Simulation summary

According to LDA, BaSrHf2O6 (P4/mmm) has a calculated smallest direct gap of 3.762 eV.
According to GW (G0W0@r²SCAN), GaBP2 (P3m1) has a calculated smallest direct gap of 1.371 eV.
At the HSE06 level, Na2ZnBr4 (Cmmm) (-1% biaxial strain in the (001) plane) shows a calculated smallest direct gap of 4.530 eV, an energy relative to the unstrained cell of 0.699 meV/atom and a mean in-plane stress, positive in tension of -0.325 GPa.
At the HSE06 level, LuNbSe4 (C2/c) shows a calculated smallest direct gap of 0.677 eV.
When InSe (R3m) is measured, the smallest direct gap is 1.35 eV (rhombohedral). At the r²SCAN level, gamma-InSe (R3m) shows a calculated smallest direct gap of 0.879 eV.
According to HSE06, Sr2LuSbO6 (C2/m) has a calculated smallest direct gap of 5.561 eV.
At the PBEsol level, SbGa3Se4Te2 (Cm) (under uniaxial strain of +1.6% in the [100] direction, other dimensions fixed) shows a calculated smallest direct gap of 1.000 eV.
At the r²SCAN+rVV10 level, 6H-Ba4Ta2O9 (P63/m) (-2.4% uniaxial deformation along [1-100]) shows a calculated smallest direct gap of 4.455 eV.
At the LDA level, Cd3SSe2 (P3m1) (+3.6% uniaxial deformation along [0001]) shows a calculated smallest direct gap of 0.266 eV.
According to PBEsol, tetragonal strontium tungstate (sheared by +1.5% between the [001] and [100] axes) has a calculated smallest direct gap of 4.341 eV.
At the HSE06 level, β-RbCuC2 shows a calculated smallest direct gap of 3.302 eV and a median energy of the optical transitions of 7.499 eV.
According to r²SCAN, Sr3Ga2O6 (R-3c) has a calculated smallest direct gap of 2.915 eV.
In the lab, unstrained PbS0.5Se0.5 (alloy, Fm-3m) shows a band gap of 0.33 eV (300 K). According to r²SCAN, Pb2SeS (P4/mmm) (sheared by +1.5% between the [001] and [110] axes) has a calculated smallest direct gap of 0.535 eV.
According to N12-SX, Sc3SbIn2F14 (Imm2) has a calculated smallest direct gap of 5.233 eV and a median energy of the optical transitions of 9.380 eV.
Experiment gives unstrained RuSi0.5Ge0.5 (alloy, P213) a band gap of 0.2 eV (electrical transport). According to r²SCAN, Ru2GeSi (P21) (+1.2% biaxial strain parallel to (010)) (remark: doubtful: the gap is so narrow that the bands may be crossed or inverted) has a calculated smallest direct gap of 0.312 eV.
According to HSE06, Ba2Sr2Se3Te (Pmmm) (+2% biaxial (001) strain at constant perpendicular cell length) has a calculated smallest direct gap of 2.740 eV, an energy relative to the unstrained cell of 7.606 meV/atom and a mean in-plane stress, positive in tension of 1.663 GPa.
According to GW (G0W0@r²SCAN), PbHg2STe2 (Imm2) (constrained to the PbCd2STe2 lattice) has a calculated smallest direct gap of 1.262 eV.
At the GW (G0W0@HSE06) level, MgIn2Se2Te2 (C2) (-2.4% biaxial strain parallel to (001)) shows a calculated smallest direct gap of 2.240 eV.
At the WC level, Nb2MoO8 (Cmm2) shows a calculated smallest direct gap of 1.546 eV.
At the HSE06+D3(BJ) level, C12Cl8N4O2 (C2/m) shows a calculated smallest direct gap of 2.059 eV and a hole mass (harmonic mean over directions) of 2.080 m_e.
At the HSE06+D3 level, C6H6Se4 (P21) shows a calculated smallest direct gap of 1.740 eV.
At the HSE06 level, In2B2PAs3 (Cm) shows a calculated smallest direct gap of 0.448 eV.
At the DD-r²SCANH level, C27H22N2O (P-1) (under 2 GPa pressure) shows a calculated smallest direct gap of 3.420 eV.
At the r²SCAN level, BiMoN3 (Ama2) shows a calculated smallest direct gap of 1.379 eV.